Dy2Zn17 (P63/mmc): calculated and measured properties

### Volume
| source | value | notes |
|---|---|---|
| r²SCAN | 15.38 Å³/atom | calculated |
| measured | 16.04 Å³/atom | diffraction |